Simulation summary

With HSE06, we obtain for a Ge substitutional on P (Ge_{P}) in WZ InP (25% Ge substitution) (remark: doubtful) a net magnetic moment of the simulation cell (spin only) of 0.000 Bohr magnetons and a max. atomic spin moment m_s of 0.000 Bohr magnetons. With SCAN, we obtain for Al6 Ta1 Ti1 [#123] an electronic density of states near the Fermi level (within about 0.4 eV) of 0.294 states/eV per atom. With PBE, we obtain for B2 NiMn [Pm-3m] (remark: doubtful: it includes the strain energy of another functional's geometry) an E_form of -0.07 eV atom⁻¹. With LDA, we obtain for a neutral In-on-Sc antisite defect (In_{Sc}) (site 2 of 2) in In1 N6 Sc4 Y1 [#65] (24-atom supercell, referenced to the pure elements) an E_f of 4.63 eV. Calculations on a (001) slab of zabuyelite (Li2CO3) [#15] (5.8 Å thick film) with r2SCAN (remark: doubtful: it includes the strain energy of another functional's geometry) yield a surface energy of 0.25 J/m2. With PBEsol, we obtain for a (010) slab of ordered Mg0.25Cd0.25Zn0.5O [#38] (3.9 Å thick film) a work function of 5.67 eV. Calculations on a (010) slab of ordered NiP0.5As0.5 [#12] (7.0 Å thick film) with PET-OMat-S (machine-learned potential) yield a surface energy of 0.96 J/m2. Calculations on a (10-10) slab of Ge1 Pd1 Ti1 [#189] (3.8 Å thick film) with vdW-DF-cx yield an electronic density of states near the Fermi level (within about 0.2 eV) of 1.267 states/eV per atom. Calculations on the neutral H interstitial (H_{i}) in shandite Co3In2S2 (28-atom supercell, referenced to the pure elements) with PET-OMat-S (machine-learned potential) yield an E_f of 0.33 eV. With r²SCAN+D3(BJ), we obtain for a free-standing 2D crystal of F4 Sn1 [#139] (2 monolayers) a conduction band minimum below the vacuum level of 6.59 eV. With PET-OMat-S (machine-learned potential), we obtain for Hf3ZrN4 [Imm2] (remark: without LO-TO splitting) a highest Γ-point phonon frequency of 630 1/cm. Calculations on a sheet of SnGeSe4 [C2/m] (3 layers) with PBE+D3(BJ) yield an E_vac − E_VBM of 5.71 eV. Calculations on epsilon-FeSi with HSEsol (remark: doubtful: the step to a band edge, which was taken from another method's bands, may not hold here) yield a computed electronic band gap of 1.37 eV. As measured, FeSi (P213) has a band gap of 0.06 eV (B20, approximate value). Calculations on the (111) surface of diamond cubic Si [Fd-3m] (12.6 Å film, hydrogen-capped) with PBEsol (remark: doubtful: it includes the strain energy of another functional's geometry) yield an E_surf with the bulk solid and H2 molecules as reference states of 0.148 J/m2. With PBEsol, we obtain for a (11-20) slab of C1 Ge2 Si3 [#156] (7.3 Å thick film) a ⟨d_NN⟩ of 2.142 Å, a geometric slab thickness excluding atomic radii of 6.832 Å and a minimum atomic pair distance r_min of 1.823 Å. With PBE, we obtain for Ag1 Cl4 Cu3 [#215] an E_form of -0.42 eV atom⁻¹. Calculations on fcc Ca [#225] with PBEsol yield a V/N of 40.2 Å3/atom. Experimentally, it has a volume of 43.63 Å³/atom (299 K, diffraction). With WC, we obtain for the (110) surface of zinc-blende CdS [F-43m] (14.4 Å film) an E_vac − E_VBM of 6.03 eV. In experiments on CdS (phase not stated), the ionisation energy is 6.7 eV (single crystal, (110) face, 1x1 surface). Calculations on a neutral Al-on-In antisite defect (Al_{In}) in ordered Al0.25In0.75P [#215] (32-atom supercell, referenced to the pure elements) with PBEsol yield an E_f of -0.66 eV. Calculations on a neutral W vacancy (6-fold site) in CuGaW2O8 [P2] (24-atom cell) with PBEsol yield a net magnetic moment of the simulation cell (spin only) of 2 Bohr magnetons and a max. atomic spin moment m_s of 0.389 Bohr magnetons. Calculations on a neutral S vacancy (site 3 of 3) in TiSn3S7Te [R3m] (24-atom cell) with LDA yield a net magnetic moment of the simulation cell (spin only) of 0.000 Bohr magnetons and a max. atomic spin moment m_s of 0.000 Bohr magnetons. With PBE+D3, we obtain for a neutral Sb interstitial in In4PAs2Sb [Pm] (32-atom cell, from the pure elements) (remark: doubtful: it includes the strain energy of another functional's geometry) an E_f of 2.79 eV. With PBEsol, we obtain for the neutral N interstitial (N_{i}) in Ge1 Pd1 Pt1 Si1 [#31] (32-atom simulation cell) an electronic density of states near the Fermi level (within about 0.4 eV) of 0.256 states/eV per atom. Calculations on a (0001) film of TaSi2 (about 11 Å thick, with Mo for the outermost Ta) with PBE yield a ⟨d_NN⟩ of 2.538 Å, a thickness d from the bottommost to the topmost atom of 8.895 Å and a distance from a substituent to the closest unsubstituted atom of the slab of 2.446 Å. With PBE+D3(BJ), we obtain for a neutral Sb-on-Te antisite defect (Sb_{Te}) (site 3 of 9) in a sheet of Bi2 Sb4 Te9 (30-atom supercell, referenced to the pure elements) (remark: doubtful: it includes the strain energy of another functional's geometry) an E_f of 1.14 eV. With PBE, we obtain for a (100) slab of Al5 As2 N3 [#119] (5.3 Å thick film) a ⟨d_NN⟩ of 2.044 Å, a geometric slab thickness excluding atomic radii of 4.638 Å and a minimum atomic pair distance r_min of 1.878 Å. With PBEsol, we obtain for ordered BaHf0.25Zr0.75S3 [#2] a directionally averaged hole effective mass (harmonic mean) of 0.342 m₀ and a mixing energy relative to BaZrS3 and BaHfS3 in the Pnma structure of -0.068 meV atom⁻¹. Calculations on a neutral Al-on-Nb antisite (11-fold site) in AlNb2 [P63/mmc] (36-atom cell) with PBEsol yield an electronic density of states near the Fermi level (within about 0.4 eV) of 0.685 states/eV per atom. With PBEsol, we obtain for a (010) slab of C4 Mo1 Zr3 [#12] (4.9 Å thick film) a work function of 3.60 eV. With LDA, we obtain for the (001) surface of CuAuSn [I4/mmm] (19.4 Å film) a work function of 4.82 eV. Calculations on a free-standing 2D crystal of Cr1 Ge1 Te3 with HSE06 yield a max. atomic spin moment m_s of 3.375 Bohr magnetons. With r2SCAN, we obtain for the (110) surface of Fe2CoMn [P4/mmm] (7.8 Å film) an electronic density of states near the Fermi level (within about 0.2 eV) of 0.821 states/eV per atom, a spin polarization near the Fermi level of -37.03 % and a max. atomic spin moment m_s of 3.532 Bohr magnetons.